DFT results

formula; space group; experimental value; method; volume [Å³ per atom]
monoclinic HfSn2Se6; C2/m; -; SCAN+rVV10; 26.3
rhombohedral CuPtF6; R-3; CuPtF6 (P-1): volume = 12.28 Å³/atom (diffraction); SevenNet-0 (machine-learned potential); 13.0